DFT results

Formula, Space group, Functional, Volume [Å³ per atom], experiment
titanite (calcium titanium silicate), C2/c, HSE06+D3, 11.2, volume 11.43 Å³/atom (diffraction)
ZrNbO3N, P21/c, DFT-HSE06, 11.1, -
LiCaPdSb, F-43m, r²SCAN+rVV10, 19.0, -
LiCoSiO4, C2, r²SCAN+U, 11.9, -